Q: What does r2SCAN meta-GGA give for cubic Ni₁₆Ag₆As₇ in Fm-3m, no. 225?
A: The formation energy is -0.15 eV per atom.

Q: What does r2SCAN meta-GGA give for monoclinic LaAcCoAlO₆ in P2₁/m, no. 11 (ISPIN = 1)?
A: The volume is 11.2 Å³ per atom.

Task: estimate the HSE06 hybrid DFT result for BaNb2O6 in Pmma.
Answer: complexity factor of the electrons in HSE06 4.8, electron mass in HSE06, in the lightest direction 0.30 mₑ, electron mass in HSE06, in the heaviest direction 16.15 mₑ, least vertical distance from the electrons' band to the next, near its edge, in HSE06 0.00 eV, assured complexity factor of the electrons in HSE06 4.8 and assured density-of-states mass of the electrons in HSE06 1.85 mₑ

Q: What does r2SCAN meta-GGA give for tetragonal AcMgSi in P4/nmm, no. 129?
A: The net magnetic moment is 0.26 μB per atom.

Q: What does HSE06 hybrid DFT give for monoclinic Rb₂NaNbF₆ in P2₁/c, no. 14?
A: The calculated band gap is 2.28 eV.

Task: estimate the r2SCAN meta-GGA result for monoclinic Ac₅Rh₂O₁₂ in C2/m, no. 12 (remark: the magnetic order is undecided).
Answer: net magnetic moment 0.16 μB per atom

Q: What does r2SCAN meta-GGA give for K2Sn2O3 in Pnma?
A: The volume is 24.0 Å³ per atom.
In the lab, K2Sn2O3 (R-3m) shows a volume of 21.28 Å³/atom (diffraction).

Task: estimate the r2SCAN fit to orders result for Ni8OSe15 in Cm (transition: Curie).
Answer: Curie-Weiss temperature by the fit to orders -734 K

Task: estimate the HSE06 hybrid DFT result for cubic LiCa₄B₃N₆ in Im-3m, no. 229.
Answer: calculated band gap 3.37 eV

Task: estimate the r2SCAN meta-GGA result for triclinic Mo₂Pd in P-1, no. 2.
Answer: density 10.74 g/cm³, energy above competing phases 53 meV/atom, cohesive energy 5.11 eV/atom and states at Fermi level 0.65 per eV per atom

Q: What does DFT (PBEsol) give for tetragonal ScRh₄Si₂ in P4₂/mnm, no. 136?
A: The density is 8.30 g/cm³, the energy above competing phases is 169 meV/atom and the states at Fermi level is 0.50 per eV per atom.

Q: What does r2SCAN meta-GGA give for tetragonal ordered CdSe₀.₇₅S₀.₂₅ in I-42m, no. 121?
A: The shear modulus is 16 GPa and the Young's modulus is 43 GPa.

Q: What does r2SCAN+rVV10 give for monoclinic ordered WTe₁.₅Se₀.₅ in Pm, no. 6 (remark: another defect is cheaper)?
A: The energy of the cheapest swap of two unlike atoms is 5.16 eV.

Q: What does r2SCAN meta-GGA give for triclinic Cu₂₁Mn₃Si₃O₁₂(PO₄)₅ in P1, no. 1?
A: The density is 4.85 g/cm³, the energy above competing phases is 131 meV/atom and the cohesive energy is 4.76 eV/atom.

Q: What does r2SCAN+rVV10 give for the (100) surface of PbVO3Cl in Pnma?
A: The surface energy is 0.33 J/m².

Q: What does the study of doping limits (r2SCAN, against HSE06's band edges) give for Y3Au3Sb4 in I-43d?
A: The p-type doping limit above the valence-band top is -0.26 eV and the n-type doping limit below the conduction-band bottom is -0.16 eV.

Task: estimate the r2SCAN meta-GGA result for triclinic Cu₄Mo₅O₁₇ in P-1, no. 2.
Answer: depth of the self-trapped hole's level 0.17 eV and hole self-trapping energy 0.03 eV

Task: estimate the r2SCAN+rVV10 result for hexagonal Bi₂Ge₃O₉ in P6₃/m, no. 176.
Answer: volume 14.7 Å³ per atom
As measured, it has a volume of 14.86 Å³/atom (diffraction).

Q: What does r2SCAN meta-GGA give for the orthorhombic Cr₂GeO₆ (103) surface in Pmn2₁, no. 31?
A: The surface energy is 1.31 J/m².

Q: What does DFT (PBEsol) give for tetragonal Ni₂CuSi in I4/mmm, no. 139?
A: The formation energy is -0.41 eV per atom.

Task: estimate the r2SCAN meta-GGA result for orthorhombic GaReO₅ in Pnma, no. 62.
Answer: density 3.69 g/cm³, energy above competing phases 129 meV/atom and cohesive energy 5.21 eV/atom

Q: What does r2SCAN meta-GGA give for CaSi2S5 in Cmce?
A: The shear modulus is 15 GPa and the Young's modulus is 39 GPa.

Q: What does r2SCAN meta-GGA give for the zircon lutetium vanadate (100) surface?
A: The ionization potential is 7.68 eV.

Q: What does r2SCAN meta-GGA give for trigonal Th₈C₄O in P3m1, no. 156?
A: The volume is 23.8 Å³ per atom.

Q: What does r2SCAN meta-GGA give for the triclinic CdAl₃PbAs₅ (-111) surface in P1, no. 1?
A: The surface energy is 0.76 J/m².

Task: estimate the r2SCAN+U result for the (100) face of lithiophilite (lithium manganese(II) phosphate).
Answer: surface energy 0.93 J/m²

Q: What does r2SCAN+U give for MnTiO4 in P2/c?
A: The net magnetic moment is 0.00 μB per atom.

Task: estimate the r2SCAN meta-GGA result for the hexagonal AlTaN₂ (10-12) surface in P6₃/mmc, no. 194.
Answer: surface energy 2.71 J/m²

Q: What does r2SCAN+rVV10 give for triclinic ordered In₃AsSe₂.₅S₀.₅ in P1, no. 1?
A: The shear modulus is 17 GPa and the Young's modulus is 43 GPa.

Q: What does r2SCAN meta-GGA give for rhombohedral Mg₃B₄ in R-3m, no. 166?
A: The formation energy is -0.15 eV per atom.

Task: estimate the r2SCAN meta-GGA result for Ta2B2C in R-3m.
Answer: net magnetic moment 0.00 μB per atom

Task: estimate the r2SCAN meta-GGA result for MoRe7Al4 in P4mm.
Answer: mean energy of a set of vacancies 1.36 eV